Calculated properties

At the LDA level, a neutral vacant Nb site in NbTa$_2$C$_3$ (#164) (simulation box of 24 atoms) shows a mean outward relaxation of the nearest neighbours around the defect of 0.030 Å and a largest displacement magnitude among host-lattice atoms of 0.102 Å.

At the PBEsol level, a Fe substitutional on Ga in GaIn$_3$Te$_4$ (#121) (substitution level 1/4) shows an energy of substitution of 1.40 eV.

At the PBE level, the (100) surface of Ga2PAs (Pmn21) (7.9 Å film) shows a calculated smallest valence-to-conduction band gap at the same k-point of 1.285 eV. As measured, GaP0.5As0.5 (alloy, F-43m) has a smallest direct gap of 2.04 eV (polycrystal, 1e+17 carriers per cm³, 300 K, electroreflectance).

According to PBE, a Ti$_2$Ni(111) slab (#225) (film thickness 16.9 Å) has a mean nearest-neighbor separation of 2.521 Å, a height difference between the highest and lowest nuclei in the film of 15.12 Å and a smallest interatomic separation of 2.510 Å.

According to PBE, a slab cut parallel to the (100) plane of PdHf$_2$ (thickness of about 8 Å, with substitution of the outermost Pd by Hg) has a work function Φ of 2.69 eV.

According to r²SCAN+D3(BJ)-ATM, a nanosheet of WTaS$_4$ (#8) (4L) has a calculated band gap of 0.00 eV.

At the LDA level, a neutral vacant Y site in InScYN$_3$ (#156) (simulation box of 24 atoms) shows a mean outward relaxation of the nearest neighbours around the defect of 0.136 Å and a largest displacement magnitude among host-lattice atoms of 0.164 Å.

At the MS2 level, LiLaCdP2 (Pmmm) shows a DOS within ~0.4 eV of E$_F$ of 0.268 states/eV per atom.

At the LAK level, the neutral Fe self-interstitial in FeLaSi (#129) (24-site supercell, all Δμ = 0 relative to the elemental phases) (remark: doubtful: it includes the strain energy of another functional's geometry) shows a defect formation enthalpy ΔH$_f$ of 3.25 eV.

At the PBEsol level, Bi$_2$Sn$_6$AuPd (#3) shows a calculated band gap of 0.00 eV.

According to SevenNet-l3i5 (machine-learned potential), FeTeS (#31) has a compression modulus of 137 GPa.

At the AM05 level, Au2Bi (Fd-3m) shows a DOS within ~0.4 eV of E$_F$ of 0.244 states/eV per atom.

At the PET-OMat-S (machine-learned potential) level, a Pb substitutional on Ta (site 2 of 2) in Nb$_2$Ta$_3$ (#12) (substitution level 1/15) shows an energy of substitution of 0.78 eV.

At the PBE level, a sheet of MoWS2Te2 (remark: doubtful) shows an E$_{vac}$ − E$_{VBM}$ of 5.79 eV.

According to PBEsol, hcp cobalt has a magnetic moment of 1.60 μB per atom. In the lab, Co (P63/mmc) shows a saturation moment per atom of 1.716 μB (saturation value at 0 K).

According to PBEsol, Ga$_7$InSe$_8$ (#111) has a density of 5.633 g cm⁻³, a mean nearest-neighbor separation of 2.626 Å, a lattice parameter along the a axis of 7.590 Å, a c-axis length of 6.318 Å, an average bond length from In to its 4 closest atoms of 2.593 Å and an average bond length from Ga to its 4 closest atoms of 2.854 Å.

At the HSE06 level, the (11-20) surface of AgBiS2 (R-3m) (4.1 Å film) shows a calculated smallest valence-to-conduction band gap at the same k-point of 3.110 eV.

According to PBE, a neutral Ga-on-B antisite in GaBSb2 (P-4m2) (64-atom cell) has a mean outward relaxation of the nearest neighbours around the defect of 0.286 Å and a largest displacement magnitude among host-lattice atoms of 0.287 Å.

At the PET-OMAD-S (machine-learned potential) level, a hexagonal Pd$_2$Ge(10-10) slab (film thickness 11.6 Å) shows a surface energy σ of 1.48 J/m^2.

At the r2SCAN level, an AlGaNi$_2$(110) slab (#225) (film thickness 8.1 Å) shows a mean nearest-neighbor separation of 2.433 Å, a height difference between the highest and lowest nuclei in the film of 6.359 Å and a smallest interatomic separation of 2.386 Å.

According to r²SCAN+rVV10, MoTaSe$_3$Te (#156) (remark: doubtful) has a DOS within ~0.4 eV of E$_F$ of 0.407 states/eV per atom.

According to PBE, an InPd$_2$La(10-10) slab (#194) (film thickness 8.0 Å) (remark: doubtful: it includes the strain energy of another functional's geometry) has a surface energy σ of 1.22 J/m^2.

According to r2SCAN, MoTaTi$_2$C$_4$ (#8) has a lattice parameter along the a axis of 5.361 Å, a cell length b of 3.094 Å, a c-axis length of 10.26 Å, a density of 8.336 g cm⁻³, a mean nearest-neighbor separation of 2.183 Å and an average bond length from Mo to its 6 closest atoms of 2.190 Å.

At the PBE level, the (100) surface of GeSiO4 (Cmmm) (12.3 Å film) shows a calculated band gap of 2.59 eV.

At the rev-vdW-DF2 level, MoWSeTe$_3$ (#156) shows a lattice parameter along the a axis of 3.478 Å and a c-axis length of 13.82 Å.

According to PBEsol, Si$_2$Se$_3$S (#5) has an average volume per atom of 24.5 Å^3/atom.

According to PBE0@PBE, GaAl3As3Sb (Cm) has a calculated band gap of 2.17 eV.

At the rev-vdW-DF2 level, a neutral vacant Au site in L12 AuCu$_3$ (#221) (simulation box of 32 atoms) shows a DOS within ~0.4 eV of E$_F$ of 0.294 states/eV per atom.

At the PBE0 level, cubic perovskite CsCdBr3 (Pm-3m) shows a calculated band gap of 2.28 eV. In experiments on CsCdBr3 (P63/mmc), the optical gap is 4.1 eV (experimental value quoted from earlier work).

At the PBEsol level, Al$_2$AgCuSe$_4$ (#82) shows an average volume per atom of 22.7 Å^3/atom.

According to PBE, a ZrHfC$_2$(110) slab (#123) (film thickness 7.0 Å) (remark: doubtful: it includes the strain energy of another functional's geometry) has a surface energy σ of 1.69 J/m^2.

At the HSE06 level, a N substitutional on O in rutile hafnia (#136) (substitution level 1/16) shows a calculated E$_{gap}$ (HOMO-LUMO) of 2.675 eV, a net spin magnetization integrated over the cell of 1 μB and a maximum site-projected spin moment of 0.545 μB.